{"compound": "triclinic CdS2Se4Zn5", "space_group": "P1", "method": "Stillinger-Weber (force field)", "lowest zone-center optical phonon frequency (negative if imaginary) [cm⁻¹]": 82.81}
{"compound": "cubic LaMg5", "space_group": "F-43m", "method": "PBEsol", "cell volume per atom [Å^3/atom]": 25}
{"compound": "tetragonal FeGe2Sc2Zn4", "space_group": "I4/mmm", "method": "GAM", "cell volume per atom [Å^3/atom]": 18}
{"compound": "Na2CN2", "space_group": "C2/m", "system": "+2% biaxial strain in the (001) plane", "method": "r2SCAN", "average electron effective mass [m_e]": 0.73}
{"compound": "monoclinic GeHf2O8Zn2", "space_group": "C2/m", "method": "r2SCAN", "formation enthalpy [eV atom⁻¹]": -2.6}
{"compound": "monoclinic Hf2O7PbZr", "space_group": "P21/m", "method": "PBEsol", "formation enthalpy [eV atom⁻¹]": -3.1}
{"compound": "monoclinic Ag4GeHg2Se4SiTe4", "space_group": "C2", "method": "r2SCAN", "average electron effective mass [m_e]": 0.06}
{"compound": "tetragonal Cu4MoPt5", "space_group": "P4/mmm", "method": "SevenNet-0 (machine-learned potential)", "Hill shear modulus [GPa]": 54.73, "Young's modulus E in the Hill approximation [GPa]": 151.2, "elastic stiffness c11 [GPa]": 307.8, "elastic stiffness c12 [GPa]": 187.0, "elastic stiffness c13 [GPa]": 173.1, "elastic stiffness c33 [GPa]": 245.8}
{"compound": "hexagonal LaMg2P3Zn", "space_group": "P63/mmc", "method": "PET-OMAD-S+D3(BJ) (machine-learned potential)", "K0 [GPa]": 69}
{"compound": "Cu2GaAlSe4", "space_group": "Aem2", "method": "PBEsol+D3(BJ)", "remark": "doubtful: it includes the strain energy of another functional's geometry", "formation enthalpy [eV atom⁻¹]": -0.4}
{"compound": "trigonal In4NP2Sb", "space_group": "P3m1", "system": "P3m1 ordered phase, 10% dissimilar pairs", "method": "HSE06", "remark": "doubtful: it includes the strain energy of another functional's geometry", "E − E(P3m1 order, 40% unlike pairs) [meV per atom]": -12.27}
{"compound": "orthorhombic CoFePt2", "space_group": "Imm2", "method": "LDA", "cell volume per atom [Å^3/atom]": 13}
{"compound": "tetragonal Al4CN2Se", "space_group": "I-42m", "method": "HSE06", "cell volume per atom [Å^3/atom]": 13}
{"compound": "Ca3Ga2O6", "space_group": "R-3c", "method": "HSE06", "calculated E_gap [eV]": 3.9}
{"compound": "monoclinic Cs2H2Te", "space_group": "C2/c", "system": "(010)-plane biaxial strain: +1%", "method": "r2SCAN", "remark": "doubtful", "hole effective mass (harmonic mean over directions) [m_e]": 2.108}
{"compound": "triclinic C7H7ClO4", "space_group": "P-1", "system": "(010)-plane biaxial strain: +4.5%", "method": "rVV10", "cell volume per atom [Å^3/atom]": 11, "observed": "unstrained C7H7ClO4 (P-1): volume = 10.36 Å³/atom (120 K, diffraction)"}
{"compound": "Co5Fe", "space_group": "Cmmm", "method": "OFR2", "electronic density of states near the Fermi level (within about 0.2 eV) [states/eV per atom]": 0.853, "spin polarization P close to the Fermi level [%]": -67.14, "highest spin magnetic moment among all atomic sites [μ_B]": 2.728}
{"compound": "trigonal CGe3Si2", "space_group": "P3m1", "system": "+3% axial strain along [0001] at fixed cross-section", "method": "HSE06", "electronic density of states near the Fermi level (within about 0.4 eV) [states/eV per atom]": 0.070}
{"compound": "rhombohedral Cu2RhSc4Sn", "space_group": "R-3m", "method": "PET-OMat-S (machine-learned potential)", "remark": "without LO-TO splitting", "highest phonon wavenumber at q = 0 (without LO–TO splitting) [cm⁻¹]": 233}
{"compound": "tetragonal FeNi2Ti", "space_group": "I4/mmm", "method": "PBEsol", "electronic density of states near the Fermi level (within about 0.2 eV) [states/eV per atom]": 0.627, "avg. Fermi velocity vF [10⁵ m/s]": 3.403, "spin polarization P close to the Fermi level [%]": -48.16, "Hill shear modulus [GPa]": 95.75, "Young's modulus E in the Hill approximation [GPa]": 247.8, "elastic stiffness c11 [GPa]": 261.4}
{"compound": "tetragonal Ag2AlH5", "space_group": "P4/mmm", "method": "r2SCAN", "mass per unit volume [g/cm³]": 4.741, "mean distance to the closest neighbouring atom [angstrom]": 1.888, "length of lattice vector a [angstrom]": 5.254, "unit-cell edge length c [angstrom]": 3.144, "⟨d⟩ from the Ag site to its 10 NNs [angstrom]": 2.473}
{"compound": "orthorhombic B2Fe5Zr", "space_group": "Immm", "system": "spin polarization neglected", "method": "r2SCAN", "length of lattice vector a [angstrom]": 3.279, "unit-cell parameter b [angstrom]": 6.239, "unit-cell edge length c [angstrom]": 8.102, "mass per unit volume [g/cm³]": 7.856, "mean distance to the closest neighbouring atom [angstrom]": 2.139}
{"compound": "rhombohedral Ag3HgSe2", "space_group": "R32", "method": "SevenNet-l3i5 (machine-learned potential)", "remark": "doubtful: it relaxed to a cell whose proportions differ from the given one's by over 8%; without LO-TO splitting", "highest phonon wavenumber at q = 0 (without LO–TO splitting) [cm⁻¹]": 141}
{"compound": "orthorhombic GeO4Si", "space_group": "Pmmm", "method": "mBJ", "calculated direct gap Eg,dir [eV]": 4.734}